[r2SCAN+rVV10+SOC] ZrO2 (C2/m): volume per atom = 14.8 Å³ per atom [expt.: ZrO2 (P21/c): volume = 11.74 Å³/atom (diffraction)]
[r2SCAN] BaSrO4 (Cmmm), -1% biaxial strain in the (100) plane: volume per atom = 15.1 Å³ per atom
[r2SCAN+SOC] Cd6S5Se (P-3m1): volume per atom = 20.7 Å³ per atom
[PBEsol] YNiIn2 (Cmcm): volume per atom = 20.0 Å³ per atom [expt.: volume = 20.52 Å³/atom (diffraction)]
[LDA] LuGaO3 (R32): volume per atom = 11.4 Å³ per atom
[HSE06] CaGe2Ir2 (I4/mmm): volume per atom = 18.4 Å³ per atom
[MACE-MPA-0 (machine-learned potential)] vacancy-ordered double perovskite Rb2SnCl6, uniaxial [001] strain of -2%: volume per atom = 31.3 Å³ per atom [expt.: unstrained Rb2SnCl6 (Fm-3m): volume = 28.94 Å³/atom (diffraction)]
[PET-OMAD-S (machine-learned potential)] Ti2N2O (Cmc2_1): volume per atom = 16.2 Å³ per atom